Volume: theory against experiment

DyCrO4 zircon
- calculated, PBE: 13.45 Å³/atom
- calculated, r²SCAN: 13.09 Å³/atom
- calculated, r2SCAN+U: 13.11 Å³/atom
- calculated, HSE06: 13.09 Å³/atom
- lab: 13.34 Å³/atom (diffraction)

hexagonal Na3P (P63/mmc)
- calculated, PET-MAD-S 1.6 (machine-learned potential): 23.07 Å³/atom
- calculated, PBEsol: 23.05 Å³/atom
- calculated, HSE06: 23.05 Å³/atom
- calculated, r²SCAN: 23.07 Å³/atom
- calculated, LDA: 21.85 Å³/atom
- lab: 23.32 Å³/atom (165 K, diffraction)

C4H8ClN (P21/c)
- calculated, r2SCAN+rVV10: 10.15 Å³/atom
- lab: 10.87 Å³/atom (150 K, diffraction)

FeTeCl7 (P1)
- calculated, r2SCAN+U+rVV10: 28.16 Å³/atom
- calculated, PET-OMat-S+D3(BJ) (machine-learned potential): 28.26 Å³/atom
- calculated, r2SCAN+rVV10: 28.01 Å³/atom
- calculated, rev-vdW-DF2: 27.72 Å³/atom
- calculated, r2SCAN+D3(BJ): 28.07 Å³/atom
- lab: 29.35 Å³/atom (diffraction)

RbSr2Nb3O10 (P4/mmm)
- calculated, PBE: 15.13 Å³/atom
- calculated, HSE06: 14.69 Å³/atom
- calculated, r²SCAN: 14.74 Å³/atom
- lab: 14.48 Å³/atom (diffraction)

Nd2InGe2 (P4/mbm)
- calculated, r²SCAN: 24.76 Å³/atom
- lab: 24.30 Å³/atom (diffraction)

C4H5NO3 (P212121)
- calculated, rVV10: 9.069 Å³/atom
- calculated, HSE06+D3: 9.25 Å³/atom
- calculated, SevenNet-0+D3(BJ) (machine-learned potential): 9.077 Å³/atom
- calculated, r2SCAN+rVV10: 8.84 Å³/atom
- calculated, r2SCAN+D3(BJ): 9.005 Å³/atom
- lab: 9.41 Å³/atom (133 K, diffraction)
- lab: 9.60 Å³/atom (295 K, diffraction)

C17H20F2N4O3S (P1)
- calculated, r2SCAN+rVV10: 8.81 Å³/atom
- lab: 9.35 Å³/atom (293 K, diffraction)